Benchmark for AgMn(IO3)3 (P-1)

Volume: measured: 15.34 Å³/atom (293 K, diffraction) | calculated: r2SCAN+rVV10 14.9 Å³/atom